Computed values

Within PBEsol, rhombohedral Sc<sub>3</sub>N<sub>2</sub> (R-3m) is found to have a volume per atom of 13.9 Å3/atom.

monoclinic ordered Ga<sub>0.4</sub>Al<sub>0.6</sub>As (C2) was studied in PET-OMAD-S (machine-learned potential), where its volume per atom equals 22.9 Å3/atom.

tetragonal strontium disulfide (I4/mcm) (1.5 GPa) was studied in PBEsol, where its volume per atom equals 22.5 Å3/atom.

Experimentally, Li2TiF6 (P42/mnm) has a volume of 10.64 Å³/atom (diffraction). trigonal lithium hexafluorotitanate (P-31m) was studied in r2SCAN, where its volume per atom equals 10.0 Å3/atom.

monoclinic La<sub>2</sub>Sn<sub>2</sub>S<sub>3</sub>OCl<sub>2</sub> (Pm) was studied in r2SCAN, where its volume per atom equals 29.6 Å3/atom.

KNaCu2Se2 (P-3m1) (-1% biaxial strain in the (0001) plane) was studied in LDA, where its volume per atom equals 20.3 Å3/atom.

In experiments on YSF (P63/mmc), the volume is 19.75 Å³/atom (diffraction). orthorhombic yttrium sulfofluoride (Pnma) was studied in PBEsol, where its volume per atom equals 20.0 Å3/atom.

orthorhombic Ca<sub>3</sub>CdO<sub>4</sub> (Pmmm) was studied in vdW-DF2, where its volume per atom equals 14.6 Å3/atom.

In experiments on Ba2OTe (P4/nmm), the volume is 31.49 Å³/atom (200 K, diffraction). Within r2SCAN-L, tetragonal Ba<sub>2</sub>OTe (P4/nmm) is found to have a volume per atom of 32.0 Å3/atom.

orthorhombic SiGa (Amm2) was studied in PBEsol, where its volume per atom equals 16.4 Å3/atom.

Within PBEsol, tetragonal Tl<sub>2</sub>TeCl<sub>2</sub>Br<sub>4</sub> (I4/m) is found to have a volume per atom of 30.9 Å3/atom.

Within CHGNet 0.3.0 (machine-learned potential), CdSnS2 (C2/m) (-2.4% biaxial strain in the (001) plane) is found to have a volume per atom of 22.9 Å3/atom.

tetragonal CsBe<sub>4</sub>P<sub>2</sub>As (P4/mmm) was studied in PBEsol+D3(BJ), where its volume per atom equals 16.5 Å3/atom.

Within HSE06, monoclinic CdCl<sub>3</sub> (C2) is found to have a volume per atom of 36.8 Å3/atom.

Experimentally, LuNi4Sn (F-43m) has a volume of 14.18 Å³/atom (diffraction). Within optB88-vdW, LuNi4Sn (F-43m) is found to have a volume per atom of 14.3 Å3/atom.

La2Te3 (R-3c) was studied in r2SCAN+D3(BJ), where its volume per atom equals 41.0 Å3/atom.

tetragonal CaCoRuGe<sub>2</sub> (I-4m2) was studied in HISS, where its volume per atom equals 16.9 Å3/atom.

Within HSE06, Mg2VO4 (C2/m) is found to have a volume per atom of 11.3 Å3/atom.

As measured, unstrained ZnSe (F-43m) has a volume of 22.55 Å³/atom (diffraction). Within HSE06, ZnSe (R3m) (+2% biaxial strain in the (0001) plane) is found to have a volume per atom of 23.8 Å3/atom.

Within rVV10, monoclinic cobalt tribromide (C2/m) is found to have a volume per atom of 24.7 Å3/atom.

rhombohedral Rb<sub>3</sub>YBr<sub>6</sub> (R-3) was studied in HSE03, where its volume per atom equals 42.3 Å3/atom.

Within revTPSS, hexagonal MgTa<sub>2</sub>C (P6<sub>3</sub>/mmc) is found to have a volume per atom of 15.5 Å3/atom.

tetragonal Mo<sub>2</sub>IrSi<sub>3</sub> (P4/mmm) was studied in TM, where its volume per atom equals 13.5 Å3/atom.

Within SevenNet-l3i5 (machine-learned potential), orthorhombic ordered Hg<sub>0.5</sub>Zn<sub>0.5</sub>S (Pmn2<sub>1</sub>) is found to have a volume per atom of 23.4 Å3/atom.

Within PBEsol, half-Heusler ZrRhBi ((001)-plane biaxial strain: -1%) is found to have a volume per atom of 21.2 Å3/atom.

Within r2SCAN+SOC, cubic Ti<sub>3</sub>Sn (Pm-3m) ((001)-plane biaxial strain: -0.8%) is found to have a volume per atom of 17.9 Å3/atom.

Experimentally, unstrained AgAlTe2 (I-42d) has a volume of 29.31 Å³/atom (diffraction). Within r2SCAN, chalcopyrite silver aluminum ditelluride ((110)-plane biaxial strain: -1.6%) is found to have a volume per atom of 30.2 Å3/atom.

Within r2SCAN, Ta3W2 (I4/mmm) is found to have a volume per atom of 17.0 Å3/atom.

Within PBEsol, TiSi2-type RuAl<sub>2</sub> (3 GPa) is found to have a volume per atom of 13.5 Å3/atom.

Within PET-OMAD-S (machine-learned potential), LiLaRhSb (F-43m) is found to have a volume per atom of 19.6 Å3/atom.

CsBa2O6I (R3) was studied in r2SCAN, where its volume per atom equals 20.2 Å3/atom.

hexagonal SrRuZn (P-6m2) was studied in mBEEF, where its volume per atom equals 22.7 Å3/atom.